Simulation summary

crystal & space group & system & method & remark & result & measured \\
\hline
tetragonal ordered W0.75Mo0.25O3 & I4mm & at p = 6 GPa & r²SCAN & - & volumetric strain -3.413 % & - \\
alpha-ClCs & Pm-3m & - & PET-OMat-S (machine-learned potential) & - & average volume per atom 37.3 A^3/atom & volume 34.84 Å³/atom (diffraction) \\
trigonal Ge3Si2Sn & P3m1 & (0001) plane strained biaxially by +3% & PBEsol & - & average volume per atom 24.7 A^3/atom & - \\
monoclinic GaIn2P3 & Cm & Cm-ordered & LDA & - & E_form -0.26 eV per atom & - \\
monoclinic GaS2Se2Ta & P2/m & - & LDA & - & computed band gap 0.00 eV & - \\
monoclinic ordered GeS0.25Se0.75 & Cc & - & LDA & doubtful: it includes the strain energy of another functional's geometry & relative energy vs. Pm ordering -0.455 meV atom⁻¹ & - \\
orthorhombic I & Fmmm & - & r²SCAN+D3(BJ) & - & electronic density of states near the Fermi level (within about 0.4 eV) 0.496 states/eV per atom & - \\
orthorhombic Cr2Si6Ti & C222 & - & PBE & - & E_form -0.38 eV per atom & - \\
Zr2NbSiO8 & Cmmm & - & PBE & - & average volume per atom 11.5 A^3/atom & - \\
tetragonal Ca5CdCo2 & I4/mcm & - & PBE & - & net magnetic moment μ 0.25 Bohr magnetons per atom & - \\
trigonal C9Si3Sn4 & P3m1 & at p = 6 GPa & rVV10 & - & volumetric strain -6.265 % & - \\
orthorhombic CoFeNiPd & Pmmm & - & RPBE & - & net magnetic moment μ 1.39 Bohr magnetons per atom & Fe0.25Co0.25Ni0.25Pd0.25 (alloy, Fm-3m): saturation moment per atom 1.458 μB (50 K, isothermal magnetization curve) \\